CoAgCuPd [P3m1, No. 156] by MACE-MPA-0 (machine-learned potential) → bulk modulus 104 GPa
Li2TaNbO6 [R-3, No. 148] by PBEsol → bulk modulus 147 GPa
InGa3Se3S [P3m1, No. 156] by PET-MAD-S 1.6+D3(BJ) (machine-learned potential) → bulk modulus 33 GPa
Sn3SiC4 [P-43m, No. 215] by PET-OMat-S (machine-learned potential) → bulk modulus 142 GPa
Ta2NbC3 [P-3m1, No. 164] by PET-OMat-S (machine-learned potential) → bulk modulus 304 GPa
MgCd2Zn2CoO6 [Cm] by PET-OMat-S (machine-learned potential) → bulk modulus 110 GPa
In4Al2P3Sb3 [Cm, No. 8] by PET-MAD-S 1.6 (machine-learned potential) → bulk modulus 55 GPa
TaP [P-6m2, No. 187] by PET-OMAD-S (machine-learned potential) → bulk modulus 198 GPa [experimental value: TaP (I41md): bulk modulus = 225 GPa (synchrotron XRD in a diamond anvil cell)]
Fe2Ni3 [C2/m, No. 12] by EAM (force field) → bulk modulus 186 GPa
MgCdCl4 [C2/m, No. 12] by PBE+D3(BJ) → bulk modulus 21 GPa
Al3InN4 [P-43m, No. 215] by PBEsol → bulk modulus 182 GPa
NiZnGaBi [P3m1, No. 156] by SevenNet-l3i5 (machine-learned potential) → bulk modulus 58 GPa
Al12As9SbP2 [Pm, No. 6] by PET-MAD-S 1.6 (machine-learned potential) → bulk modulus 67 GPa
Al3FeCo2Ni2 [I4mm, No. 107] by EAM (force field) → bulk modulus 117 GPa
In3Ga2As3Sb2 [R3m] by PET-OMat-S+D3(BJ) (machine-learned potential) → bulk modulus 51 GPa
LaYTa2O8 [C2, No. 5] by MACE-MPA-0 (machine-learned potential) → bulk modulus 138 GPa
NiCuAl3 [P3m1, No. 156] by EAM (force field) → bulk modulus 88 GPa
Zn5SeTe4 [R3m] by SevenNet-0 (machine-learned potential) → bulk modulus 45 GPa
Co3PtGeSi3 [R3, No. 146] by MACE-MPA-0 (machine-learned potential) → bulk modulus 208 GPa
Cd4HgZnSe3Te3 [Cm, No. 8] by Stillinger-Weber (force field) → bulk modulus 51 GPa
Sn [I4/mmm, No. 139] by r2SCAN+rVV10 → bulk modulus 41 GPa [experimental value: Sn (I41/amd): bulk modulus = 52.9 GPa]
HfScW2VMo [Cm, No. 8] by PET-MAD-S 1.6 (machine-learned potential) → bulk modulus 162 GPa
galena (PbS) [Fm-3m, No. 225] by PBEsol → bulk modulus 61 GPa [experimental value: bulk modulus = 58.6 GPa (galena, single crystal, 298 K, adiabatic)]
Ca6N2SbAs [Fm-3m, No. 225] by PBE → bulk modulus 59 GPa
Mn3Fe4 [R-3m, No. 166] by MEAM (force field) → bulk modulus 150 GPa
monoclinic Ga2O3 by PET-OMAD-S (machine-learned potential) → bulk modulus 165 GPa [experimental value: bulk modulus = 202 GPa (β)]
ZrTiS6 [Pm, No. 6] by LDA → bulk modulus 49 GPa
L10 CuNi by PBEsol → bulk modulus 200 GPa
NaCl-type GaAs by PET-OMAD-S (machine-learned potential) → bulk modulus 76 GPa [experimental value: GaAs (F-43m): bulk modulus = 75.5 GPa]
Pb3ZrHf2O9 [Cm, No. 8] by PBEsol → bulk modulus 136 GPa
HfZrCN [P3m1, No. 156] by PBE → bulk modulus 233 GPa
In4GaSb5 [Imm2] by PBEsol → bulk modulus 45 GPa